GGA-PBEsol gives La3NdTe4Cl4 (Pmm2) an average volume per atom of 27.1 Å^3/atom. GGA-PBEsol gives TlNa2AsO4 (I-42m, No. 121) a reciprocal of the direction-averaged inverse hole effective mass of 1.302 m0. GGA-PBEsol predicts that Sn2ScLiO6 (R3, No. 146) has a formation enthalpy of -2.26 eV per atom. GGA-PBEsol predicts that Y4Co3Zn (Pmm2) (+0.5% biaxial strain in the (010) plane) has a magnetization M of 0.15 μ_B/atom. As measured, GaAs (F-43m) has a volume of 22.59 Å³/atom (diffraction). CAM-B3LYP predicts that SC16 GaAs (Pa-3) has an average volume per atom of 21.2 Å^3/atom. GGA-PBEsol gives delafossite CuLaO2 (+1.6% (10-10) biaxial strain) a strain energy of 5.102 meV per atom and a half-trace of the in-plane stress tensor (compression negative) of 2.979 GPa. TM gives PbBaAs (P2_1/m, No. 11) (remark: doubtful: it includes the strain energy of another functional's geometry) a formation enthalpy of -0.63 eV per atom. WC gives Ag3Ni4Co (P4mm, No. 99) (+3% (100) biaxial strain) a DOS within ~0.2 eV of EF of 1.099 states/eV per atom, a spin polarisation of the electronic states near the Fermi level of -67.57 % and a largest atomic spin magnetic moment of 1.816 Bohr magnetons.